Calculated properties

compound	symmetry	case	method	remark	result	experiment
trigonal Hf<sub>2</sub>ZrSeTe<sub>5</sub>	P3m1	niobium substitutional on hafnium (next to 6 Te), 1 in 8	r²SCAN+rVV10	-	density of states within about 0.4 eV of the Fermi energy 0.259 states/eV per atom	-
NpOS	P4/nmm	-	PBEsol+U	doubtful	density of states within about 0.4 eV of the Fermi energy 0.792 states/eV per atom; spin polarization P close to the Fermi level 82.30 %	-
CuAl2-type Ta<sub>2</sub>Ni	-	germanium substitutional on nickel, 25% Ge	HSE06 hybrid DFT	-	density of states within about 0.4 eV of the Fermi energy 0.576 states/eV per atom	-
trigonal Pd<sub>2</sub>Au<sub>3</sub>In<sub>3</sub>	P31m	neutral palladium antisite on the indium site, 24-atom cell	HSE06 hybrid DFT	-	density of states within about 0.4 eV of the Fermi energy 0.262 states/eV per atom	-
SmN	Fm-3m	-	optB86b-vdW+U	-	density of states within about 0.4 eV of the Fermi energy 1.848 states/eV per atom; spin polarization P close to the Fermi level 98.24 %; maximum site-projected spin moment 5.009 Bohr magnetons	ordered moment 0.035 μB (for Sm)
B2 CoGa	-	tantalum substitutional on cobalt, 1 in 16	r2SCAN meta-GGA	doubtful: the cells may be in different spin or electronic states, so their differences needn't come from the stated change	density of states within about 0.4 eV of the Fermi energy 0.432 states/eV per atom	-
monoclinic Mo<sub>2</sub>Mn<sub>2</sub>CrFe	C2/m	-	WC	-	density of states within about 0.4 eV of the Fermi energy 1.278 states/eV per atom	-
tetragonal ZrCuSiP	P4/nmm	zinc substitutional on copper, 1 in 8	WC	-	density of states within about 0.4 eV of the Fermi energy 0.230 states/eV per atom	-